## tetragonal BeB2Se4 in I-4, #82
r²SCAN+rVV10 results
B0: 82 GPa

## triclinic HfB2O5 in P1, #1
DFT (r2SCAN) results
B0: 185 GPa
measured: HfB2O5 (P21/c): bulk modulus 223 GPa (single crystal, synchrotron single-crystal X-ray diffraction in a diamond anvil cell)